First-principles data

| Crystal | Space group | Functional | Remark | Result | observed |
|---|---|---|---|---|---|
| CsMo₃₅Sb₁₄P₂₈ | P6̄, hexagonal | r2SCAN+rVV10 | - | shear modulus 23 GPa; E-modulus 59 GPa | - |
| HfTiSiS₂ | P4/nmm, tetragonal | r²SCAN | the magnetic order is undecided | largest atomic magnetic moment 0.54 Bohr magnetons; magnetization 0.00 T; unsigned degree of spin polarisation at E_F 0.00 %; ferromagnetic stabilization energy relative to the lowest competing magnetic order -3 meV per magnetic atom | - |
| MoO₃ (molybdic anhydride) | P6₃cm, hexagonal | r2SCAN+U | - | atomic volume 15.3 Å³/atom | MoO3 (Pnma): volume = 12.68 Å³/atom (293 K, diffraction) |
| TeSe₂ | P3̄m1, trigonal | r2SCAN+rVV10 | - | formation energy 0.00 eV per atom | - |